Computed values

compound  space group  system  method  computed direct band gap [eV]  experiment
ordered Hf$_{0.5}$Zr$_{0.5}$NF  P$\bar{4}$m2, No. 115  -  GW (G0W0@PBE)  4.978  -
SiO$_2$ (silicon dioxide)  C2, No. 5  uniaxial [010] strain of -2%  optB88-vdW  6.349  unstrained SiO2 (P42/mnm): optical gap = 8.75 eV (single crystal, 290 K, optical absorption threshold)
NbTaO$_5$  P2$_1$/m, No. 11  at p = 16 GPa  HSE  4.136  -
Rb2Se3  Cmc21  -  GLLB-SC  1.733  -
SnZrSSe$_3$  P3m1, No. 156  biaxially strained by +2.4% in the (0001) plane  HSE06@PBE  1.867  -
Zn$_2$MgO$_3$  P3m1, No. 156  biaxially strained by +1.5% in the (0001) plane  GW (G0W0@PBE)  2.437  Zn2MgO3 (alloy, P63mc): band gap = 3.99 eV (film, optical transmission)
Mg3H4O5  P-3m1  +2% uniaxial strain along [1-100]  PBE0@PBE  6.669  -
cubic perovskite calcium titanium oxide  -  -  optB88-vdW  2.353  CaTiO3 (orthorhombic perovskite, Pnma): smallest direct gap = 3.5 eV (Gamma-Gamma, approximate)
Mg3ZnO4  C2/m  -3.6% biaxial strain in the (001) plane  HSE  5.838  -
AgBr  -  sheet  HSE  2.953  -
Ge3Si13  Pm  +1.5% biaxial strain in the (001) plane  PBE0@PBE  1.769  -
ordered AlAs$_{0.5}$Sb$_{0.5}$  R3m, No. 160  at p = 2 GPa  GW (G0W0@PBEsol)  1.361  -
ZnAl$_2$S$_4$ (zinc aluminum sulfide)  Fd$\bar{3}$m, No. 227  -  GGA-PBE  2.510  -
ordered W$_{0.5}$Mo$_{0.5}$Se$_{1.5}$Te$_{0.5}$  P3m1, No. 156  -  rev-vdW-DF2  1.264  -
GaIn$_2$P$_3$  Imm2, No. 44  -  PW91  0.896  -
TiYRbO$_4$  I4mm, No. 107  -  GGA-PBEsol  2.582  -
HfCl4  P2/c  +4.5% shear strain between [010] and [001]  HSE06@PBE  5.410  -
ScTaO$_4$ (scandium orthotantalate)  P$\bar{4}$m2, No. 115  -  GW (G0W0@PBE)  4.399  -
ordered ScIn$_{0.5}$Al$_{0.5}$O$_3$  R3, No. 146  -  r2SCANh  5.368  -
C$_5$HfN$_8$  I$\bar{4}$, No. 82  -  HSE06@PBE  2.567  -
ordered AlP$_{0.5}$As$_{0.5}$  R3m, No. 160  uniaxial [0001] strain of +3%  HSE06@PBE  2.900  -
antifluorite dilithium selenide  -  -  PBE+D2  3.410  -
ZrSnS2Se2  C2  -3% uniaxial strain along [010]  GGA-PBE  1.084  -
KNbO3  Pm-3m  +2.25% biaxial strain in the (001) plane, other dimensions held  GW (G0W0@PBEsol)  3.117  -
YSeH  P-6m2  +0.5% biaxial strain in the (0001) plane  PBE0@PBE  3.472  -
Cd3STe2  I-4m2  +1% biaxial strain in the (100) plane  HSE  1.257  -
Li2TaNbO6  C2/m  +2.4% uniaxial strain along [100]  HSE06@PBE  5.810  -
SnGe3S2Se2  Imm2  -  HSE03  0.736  -
ordered WSe$_{0.5}$Te$_{1.5}$  P$\bar{3}$m1, No. 164  -  HSE06@PBE  1.030  -
Ge$_3$Hf$_3$N$_8$  P$\bar{6}$, No. 174  -  TPSS  1.704  -
ZrAl$_2$CaO$_6$  P4/mmm, No. 123  -  GW (G0W0@PBE)  4.008  -
B$_4$N$_3$P  Cm, No. 8  -  GGA-PBE  2.148  -